Calculated properties

We ran rVV10 on NbWSSe3 [Pmm2] and found that its ΔHf is -0.72 eV atom⁻¹.

When a freestanding sheet of ordered In₀.₅Ga₀.₅O is calculated with optB88-vdW, the theoretical E_gap is 0.85 eV.

When HgPbO3 [R-3c] is calculated with MACE-MPA-0 (machine-learned potential), the ΔHf is -0.74 eV atom⁻¹.

We ran GGA-PBE on tetragonal Cu₄Ag₂PtNi [#123] (2:2 superlattice) and found that its DOS near EF (about ±0.4 eV) is 0.408 states/eV per atom.

We ran PET-OMAD-S (machine-learned potential) on orthorhombic ordered Hf₀.₅Zr₀.₅VRe [#51] (2:2 superlattice) and found that its ΔHf is -0.33 eV atom⁻¹.

We ran MACE-MPA-0 (machine-learned potential) on tetragonal Pd₂SrAsP [#107] and found that its K0 is 82 GPa.

When trigonal NbTiZrN₃ [#156] is calculated with AM05, the ΔHf is -1.79 eV atom⁻¹.

We ran vdW-DF-cx on a freestanding sheet of Bi₂MnTe₄ (180°-twisted bilayer, Te-on-Te stacking) and found that its valence band maximum below the vacuum level is 4.57 eV.

When a sheet of InGaS2 (two layers, turned 180°, S over a hollow) is calculated with r2SCAN+D4 (remark: doubtful), the valence band maximum below the vacuum level is 6.59 eV.

We ran LDA on a sheet of BiSbSTe2 (two layers, turned 180°, Te over Te) and found that its theoretical smallest direct gap is 0.795 eV.

When orthorhombic Sb₃AlAs₂P₂ [#25] (1:1 superlattice) is calculated with TPSS, the DOS near EF (about ±0.4 eV) is 0.208 states/eV per atom.

When CoPtAl2 [P21] is calculated with LDA, the DOS near EF (about ±0.4 eV) is 0.690 states/eV per atom and the highest spin moment of any atom is 0.001 μB.

When rhombohedral ordered Hf₁.₅Zr₁.₅CN [#148] (2:2 superlattice) is calculated with GGA-PBE, the DOS near EF (about ±0.4 eV) is 0.580 states/eV per atom.

We ran PET-OMat-S+D3(BJ) (machine-learned potential) on HfZrS4 [P-3m1] (1 + 1 superlattice) and found that its mean atomic volume is 21.7 Å³ per atom.

We ran GGA-PBE on 1T-NiTe₂ and found that its DOS near EF (about ±0.4 eV) is 0.531 states/eV per atom.

In the lab, InSb (F-43m) shows a volume of 33.85 Å³/atom (diffraction). We ran r²SCAN on wurtzite InSb [P63mc] and found that its mean atomic volume is 35.2 Å³ per atom.

We ran RPBE on hexagonal BaAs₂ [#191] and found that its theoretical E_gap is 0.00 eV.

We ran r2SCAN+rVV10 on a freestanding sheet of TaS₂ (bilayer, parallel stacking, S over S) and found that its work function Φ is 5.15 eV.

We ran GGA-PBEsol on monoclinic NiCoPd₂Si₄ [#11] (2:2 superlattice) and found that its average distance from Ni to its 10 nearest neighbors is 2.573 angstrom and its average distance from Co to its 10 nearest neighbors is 2.551 angstrom.

When CdHgSSe [P2221] (1 + 1 superlattice) is calculated with GGA-PBE, the ΔHf is -0.39 eV atom⁻¹.

When monoclinic AlGaInAs₃ [#7] (2:2 superlattice) is calculated with GGA-PBEsol, the me* is 0.03 m0.

When tetragonal AgNaSe [#129] is calculated with GGA-PBE, the mean atomic volume is 22.3 Å³ per atom.

We ran PET-OMat-S (machine-learned potential) on monoclinic CuLiClBr [#6] (1:1 superlattice) and found that its isotropic shear modulus μ (Hill approximation) is 9.35 GPa, its VRH Young's modulus is 25.59 GPa, its highest Gamma-point phonon wavenumber of the calculated cell is 360.9 cm⁻¹, its νH is 0.368, its polycrystalline longitudinal elastic wave velocity vl is 3.583 km s⁻¹ and its transverse acoustic velocity vT in polycrystalline form is 1.637 km s⁻¹.

We ran GGA-PBEsol on orthorhombic AlMgIr₂Y₂ [#51] (2:2 superlattice) and found that its mean atomic volume is 18.5 Å³ per atom.

We ran GGA-PBEsol on orthorhombic ordered Cd₀.₅Hg₀.₅Se₀.₅Te₀.₅ [#25] and found that its ΔHf is -0.30 eV atom⁻¹.

When a freestanding sheet of WS₂ is calculated with PBE+D3(BJ), the E_vac − E_CBM is 3.72 eV.

We ran PBE+D3(BJ) on trigonal SnTiS₂TeSe [#156] (2:2 superlattice) and found that its ΔHf is -0.73 eV atom⁻¹.

When Au [Fm-3m] is calculated with WC, the DOS near EF (about ±0.4 eV) is 0.284 states/eV per atom.

When monoclinic ordered In₀.₂₅Ga₀.₂₅Al₀.₅N [#6] (2:2 superlattice) is calculated with GGA-PBE, the theoretical density is 5.027 g/cm3, the average nearest-neighbour interatomic distance is 1.936 angstrom, the lattice parameter along the a axis is 5.687 angstrom, the lattice constant b is 3.248 angstrom, the unit cell dimension c is 10.54 angstrom and the conventional unit-cell parameter β is 90.13 deg.

We ran MS2 on orthorhombic ordered Zr₀.₅Hf₀.₅Ge [#47] (remark: doubtful: it includes the strain energy of another functional's geometry) and found that its ΔHf is -0.61 eV atom⁻¹.

We ran SevenNet-l3i5 (machine-learned potential) on B2 AuMg [#221] and found that its ΔHf is -0.62 eV atom⁻¹.

When a sheet of GaTe (two layers, parallel, Te over Ga) is calculated with LDA (VWN), the theoretical E_gap is 0.78 eV.